At the SCAN level, ordered Al1.5Ga0.5YN3 (P-6m2) shows a conduction-band effective mass of 0.22 m0. In experiments on Si0.5Ge0.5 (diamond-type random alloy, Fd-3m), the highest zone-centre phonon is 490 cm⁻¹ (film, 300 K, Raman scattering). At the PET-OMAD-S (machine-learned potential) level, ordered Si0.5Ge0.5 (P3m1) (under 6 GPa) (remark: without LO-TO splitting) shows a top zone-centre optical mode of 431 1/cm.